SnSi2C3 [P3m1]; PBE; lowest optical phonon at the zone centre (negative if imaginary): 131.2 cm⁻¹
ordered Mg0.5Zn0.5O [R3m]; LDA; calculated smallest direct gap: 1.654 eV; vs expt.: Mg0.5Zn0.5O (alloy, P63mc): band gap = 4.5 eV (film)
CoAl2 [Cmmm]; PW91; density of states within about 0.2 eV of the Fermi level: 0.411 states/eV per atom
cubic BaSnO3 [Pm-3m], +0.5% uniaxial strain along [111]; GW (G₀W₀@PBE); calculated smallest direct gap: 2.543 eV; vs expt.: unstrained BaSnO3 (cubic perovskite, Pm-3m): smallest direct gap = 3.5 eV (approximate)
Ti2VWSi8 [C222]; r2SCAN; volume: 13.4 Å³/atom
PtNi3Cu2Al4 [P3m1], +0.5% (10-10) biaxial strain; PBEsol; density of states within about 0.2 eV of the Fermi level: 0.515 states/eV per atom; energy relative to the unstrained cell: 0.474 meV/atom; mean in-plane stress, positive in tension: 1.178 GPa
TaWCo6 [P4/mmm], -0.8% (001) biaxial strain; rSCAN; density of states within about 0.2 eV of the Fermi level: 0.834 states/eV per atom
KBBF (KBe2BO3F2) [R32], -2.25% (0001) biaxial strain; GW (G₀W₀@PBE); calculated band gap: 8.90 eV; vs expt.: unstrained KBe2BO3F2 (R32): optical gap = 9.7 eV (7 K, lowest)
FeCl2 [R-3m]; PBE; net magnetic moment: 1.33 μB/atom; vs expt.: saturation moment per atom = 1.467 μB (single crystal, in a saturating field, 4.2 K, saturation magnetisation above the metamagnetic transition)
Mg3CrAu10Hg2 [Pmm2]; PBE; formation energy: -0.24 eV/atom
MnSe [R-3m]; PBEsol; lattice constant a: 3.756 Å; lattice constant c: 9.150 Å; density: 5.966 g/cm³; mean distance to the nearest neighbour: 2.651 Å; vs expt.: MnSe (cubic, Fm-3m): density = 5.45 g/cm³ (298 K)
ordered W0.5Mo0.5Ge0.75Si1.25 [Amm2]; r2SCAN; density of states within about 0.4 eV of the Fermi level: 0.127 states/eV per atom